Simulation summary

Calculations on Co2 Ni1 W1 (P4/mmm, no. 123) with r²SCAN yield a mean Fermi velocity of 2.479 10⁵ m/s.
With PET-OMAD-S (machine-learned potential), we obtain for gamma-Si3N4 (Fd-3m, no. 227) (-0.8% axial strain in the [110] direction) an energy relative to the unstrained cell of 1.022 meV/atom and a uniaxial stress, positive in tension of -4.963 GPa.
With DD-r2SCANH, we obtain for Cs2PtTe2 (Immm) a calculated smallest direct gap of 2.549 eV.
Calculations on Co1 Cu3 Sc4 (Pmm2, no. 25) with MVS yield a density of states within about 0.2 eV of the Fermi level of 0.711 states/eV per atom.
With PET-OMat-S (machine-learned potential), we obtain for Al2 Ga2 In1 Sb5 (Cm, no. 8) (Cm configuration) a formation energy of -0.13 eV/atom.
Calculations on Ru2NiAl (Fm-3m) with optPBE-vdW yield a formation energy of -0.18 eV/atom.
With HSE03, we obtain for Mn4 Pt5 (I4/mmm, no. 139) (remark: not the ground state) a calculated band gap of 0.00 eV.
Calculations on Co4 Nb1 Ru1 (F-43m, no. 216) with PBEsol yield a volume of 11.9 Å³/atom.
With DD-r2SCANH, we obtain for C1 K2 N2 (I4/mmm, no. 139) a calculated smallest direct gap of 5.449 eV.
With LDA, we obtain for Co1 O6 P1 Sr2 (Fm-3m, no. 225) (remark: doubtful: it includes the strain energy of another functional's geometry) a formation energy of -2.52 eV/atom.
Calculations on Co1 Cu1 Ti1 (I4mm, no. 107) with MACE-MPA-0 (machine-learned potential) yield a bulk modulus of 172 GPa.
Calculations on Bi1 Cu1 O1 Te1 (P4/nmm, no. 129) with HSE06 yield a calculated band gap of 0.46 eV. As measured, Bi1 Cu1 O1 Te1 (P4/nmm) has a band gap of 0.4 eV (optical measurement).